Simulation summary

1. Pd3Rb2Se4 in Fddd, #70, (010) surface, 5.7 Å thick film: r2SCAN mean nearest-neighbor separation 2.588 Å, slab thickness between the outermost nuclei 4.949 Å, shortest interatomic distance d_min 2.359 Å
2. Pt3Mg2O8 in R-3m, #166: SevenNet-l3i5 (machine-learned potential) ΔEf -1.16 eV atom⁻¹
3. Al2Au2Th in Cmme, #67, cadmium substitutional on gold (CdAu) (5-fold site), 1 of 12 replaced: PBEsol substitution energy E_sub 1.60 eV
4. Mn5O8 in C2/m: PBE maximum site-projected spin moment 3.575 Bohr magnetons [expt.: ordered moment = 3.8 μB (for Mn, 9 K, neutron powder diffraction)]
5. Ag3Au in Pmmn, #59, (001) surface, 10.0 Å thick film: EAM (force field) surface energy σ 1.02 J/m^2
6. Ti2ZrHfO8 in Cmm2, #35, neutral vacancy on the titanium sublattice (VTi) (site 1 of 2), 24-atom supercell: PBE (remark: doubtful: the moment doesn't fit the electron count, so bands are partly filled on this k-mesh) total spin magnetic moment of the cell 2.5 Bohr magnetons, maximum site-projected spin moment 0.460 Bohr magnetons
7. AlIn3P3Sb in Aem2, #39: PET-MAD-S 1.6 (machine-learned potential) ΔEf -0.37 eV atom⁻¹
8. Co2FeMn in Imm2, #44, (010) surface, 4.0 Å thick film: PBEsol WF 4.65 eV
9. dicopper antimonide (Cu2Sb), (001) slab, thickness ≈ 12 Å, Pb substituted for the outermost Sb: r2SCAN DOS within ~0.2 eV of EF 0.358 states/eV per atom
10. rocksalt tantalum carbide in Fm-3m, #225, (110) surface, 7.9 Å thick film: vdW-DF-C09 DOS within ~0.2 eV of EF 0.454 states/eV per atom
11. copper chromium disulfide (CuCrS2) in R3m, #160, neutral native sulfur interstitial (S(i)), 28-atom cell, chemical potentials of the pure elements: r²SCAN+rVV10 defect formation enthalpy ΔHf 1.78 eV
12. Ir3Cu in Pm-3m, #221: r2SCAN (remark: doubtful: it includes the strain energy of another functional's geometry) ΔEf 0.22 eV atom⁻¹
13. Mg3ZnS4 in P-43m: r2SCAN V/N 21.8 Å3/atom
14. Sn5ZnO6 in Pm, sheet, 1 layer: LDA (remark: doubtful) conduction band minimum below the vacuum level 2.60 eV
15. L12 Ni3Pt in Pm-3m, #221, (111) surface, 8.4 Å thick film: PBE DOS within ~0.2 eV of EF 1.666 states/eV per atom, spin polarization around the Fermi energy -76.14 %, maximum site-projected spin moment 0.812 Bohr magnetons
16. AuLi3 in Fm-3m, #225: PBEsol DOS within ~0.2 eV of EF 0.334 states/eV per atom, Fermi-surface average of vF 7.114 10⁵ m/s
17. SnPS3 in Pc, neutral S-on-P antisite (site 2 of 2), 40-atom cell: r2SCAN total spin magnetic moment of the cell 1 Bohr magnetons, maximum site-projected spin moment 0.397 Bohr magnetons
18. Al3BN4 in P-43m: PBEsol+D3(BJ) one-third of the trace of the high-frequency dielectric tensor 4.912
19. CuNiIrRu in Pmm2, #25, (110) surface, 4.4 Å thick film: LDA calculated energy gap 0.00 eV
20. Sn2CuAu in Pnnm, #58, (100) surface, 10.5 Å thick film: revPBE (remark: doubtful) DOS within ~0.2 eV of EF 0.413 states/eV per atom
21. Al2Ga2InAs5 in Imm2, #44: TPSS (remark: doubtful: it includes the strain energy of another functional's geometry) ΔEf -0.35 eV atom⁻¹
22. Al2Ru3Si in P-3m1, #164: PBEsol speed of sound (longitudinal, polycrystalline) 7.031 km/s, shear sound speed (polycrystalline) 3.900 km/s, elastic Debye temperature θD 553.0 K
23. Al5P4As in I-4, (100) surface, 4.4 Å film: HSE06@PBE conduction band minimum below the vacuum level 4.87 eV
24. Ti3Se2O4 in C2, neutral O interstitial, 27-atom cell: HSEsol calculated widest DOS gap near the Fermi level EF 2.000 eV, calculated E_gap (HOMO-LUMO) 2.000 eV
25. ordered W0.6Mo0.4 in Fmmm, #69, (010) surface, 6.7 Å thick film: optB88-vdW (remark: doubtful: it includes the strain energy of another functional's geometry) surface energy σ 3.30 J/m^2
26. ordered InTe0.5Se0.5, 2D sheet: PBE (remark: doubtful) conduction band minimum below the vacuum level 4.18 eV
27. IrCoSi4 in P4/mmm, #123, (101) surface, 9.6 Å thick film: vdW-DF (remark: doubtful: it includes the strain energy of another functional's geometry) surface energy σ 1.13 J/m^2
28. thallium bismuth telluride (TlBiTe2) in R-3m, #166, (11-20) surface, 4.5 Å thick film: PET-OMat-S (machine-learned potential) surface energy σ 0.16 J/m^2
29. SnGeSSe in R3m, #160, (11-20) surface, 4.0 Å thick film: LDA (remark: doubtful: it includes the strain energy of another functional's geometry) surface energy σ 0.34 J/m^2
30. wurtzite cadmium sulfide, (10-10) surface, 3.6 Å thick film: HSE06@PBE calculated energy gap 2.88 eV [expt.: bulk CdS (wurtzite, P63mc): band gap = 2.42 eV (at Γ)]
31. Zn3S2Se in Imm2, #44, (100) surface, 5.7 Å thick film: PBEsol E_vac − E_VBM 5.91 eV
32. ordered GaSb0.5P0.5 in P-4m2, #115: r2SCAN (remark: doubtful: it includes the strain energy of another functional's geometry) formation energy referenced to the F-43m phases of GaP and GaSb 80.04 meV atom⁻¹